| Formula | Space group | System | expt. | Method | Result |
|---|---|---|---|---|---|
| rhombohedral ordered SrTe0.4S0.6 | R-3m, #166 | - | - | DFT-HSE06 | computed band gap 2.36 eV |
| orthorhombic ScSbSe3 | Fdd2, #43 | - | - | r2SCAN+rVV10 | average volume per atom 27.3 Å³/atom |
| rhombohedral Mg2BaLi2SiTe2 | R-3m, #166 | - | - | DFT-r2SCAN | shear modulus G 27 GPa; elastic modulus (E) 65 GPa |
| tetragonal CdCu2O4 | I4_1/a, #88 | - | - | r2SCAN+U+rVV10 | shear modulus G 57 GPa; elastic modulus (E) 152 GPa |
| triclinic ordered BSe0.5S0.5 | P-1, #2 | - | - | DFT-HSE06 | formation energy -0.36 eV per atom |
| triclinic Ti7F27 | P1, #1 | - | - | r2SCAN+U+rVV10 | average volume per atom 15.3 Å³/atom |
| orthorhombic Pd4Zr3P3 | Pnma, #62 | - | - | DFT-r2SCAN | shear modulus G 75 GPa; elastic modulus (E) 198 GPa |
| orthorhombic SnRuLaCa | Pnma, #62 | - | - | DFT-r2SCAN | average volume per atom 26.5 Å³/atom |
| orthorhombic CaSrSiO4 | Pnma, #62 | - | - | DFT-HSE06 | computed band gap 5.72 eV |
| tetragonal scheelite VBiO4 | - | - | VBiO4 (pucherite, Pbcn): density = 6.69 g/cm³ | DFT-r2SCAN | density ρ 7.06 g cm⁻³; ΔE vs. competing phases -61 meV atom⁻¹; cohesive energy of the solid 5.17 eV per atom |
| NiAs-type BiNi | - | - | formation enthalpy = -7.4 kJ/mol (298.15 K, solution calorimetry in liquid Bi) | DFT-r2SCAN | formation energy 0.02 eV per atom |
| VMo3O8 | P1 | - | - | DFT-r2SCAN | formation energy -2.22 eV per atom |
| Y2PdGa | P21/m | (10-1) surface | - | RPBE | energy of oxygen adsorption with the revised Perdew–Burke–Ernzerhof (RPBE) functional -2.14 eV |
| orthorhombic NiK2O3 | Pnma, #62 | - | - | r2SCAN+U | magnetic moment 0.00 μB/atom |
| orthorhombic Ir4Lu3Si4 | Immm, #71 | - | - | DFT (LDA) | shear modulus G 94 GPa; elastic modulus (E) 244 GPa |
| monoclinic Mo2ThO8 | P2_1/c, #14 | ruthenium interstitial (Ru(i)) | - | r2SCAN, against HSE06's band edges | donor CTL below the CB minimum 1.57 eV; acceptor level position above Ev 4.67 eV; depth of the defect's deepest level from the nearer band edge 2.01 eV |